formula & symmetry & case & experimental value & functional & remark & calculated band gap [eV] \\
\hline
L10 FePd & - & - & - & r2SCAN & - & 0.00 \\
AlB$_3$N$_4$ & Imm2 & at 1.5 GPa & - & GFN1-xTB (tight binding) & - & 0.53 \\
delafossite CuInO$_2$ & R$\bar{3}$m & -3% biaxial strain in the (0001) plane, other dimensions held & - & PBEsol & - & 0.52 \\
CoHf$_4$Ir$_3$Sb$_4$ & P$\bar{4}$3m & -1.5% uniaxial strain along [111] & - & mBJ & - & 1.15 \\
MoTiS2Te2 & - & sheet & - & PBE+rVV10L & - & 0.00 \\
BiSScTe$_2$ & - & nanosheet & - & r2SCAN & - & 1.17 \\
ordered In$_{0.5}$Al$_{0.5}$P$_{0.5}$Sb$_{0.5}$ & Pmm2 & +2.4% uniaxial strain along [001] & - & HSE06@PBE & - & 0.77 \\
SiO2 & Ima2 & - & SiO2 (phase not stated): band gap = 9.0 eV (indirect) & PBE0@PBE & - & 8.18 \\
CNNbTa & Pm & +3% uniaxial strain along [100] & - & r2SCAN & - & 0.00 \\
Pt$_4$Se$_4$Te$_6$Ti & P3m1 & - & - & LDA & - & 0.00 \\
TiTaGe2 & Pmm2 & +1.2% biaxial strain in the (001) plane & - & PBE & - & 0.00 \\
Al$_3$BN$_4$ & Pm & - & - & HSE06 & - & 5.51 \\
OPb$_2$S & P$\bar{4}$m2 & - & - & LDA & doubtful: the gap is so narrow that the bands may be crossed or inverted & 0.02 \\
rock-salt SrTe & - & - & smallest direct gap = 3.6 eV (optical spectroscopy) & PBE0@PBE & - & 3.20 \\
MnS & Cmc2$_1$ & +1% uniaxial strain along [001] & - & revPBE & - & 1.29 \\
BaAl2ZrO6 & I-42m & - & - & HSE06@PBE & - & 4.77 \\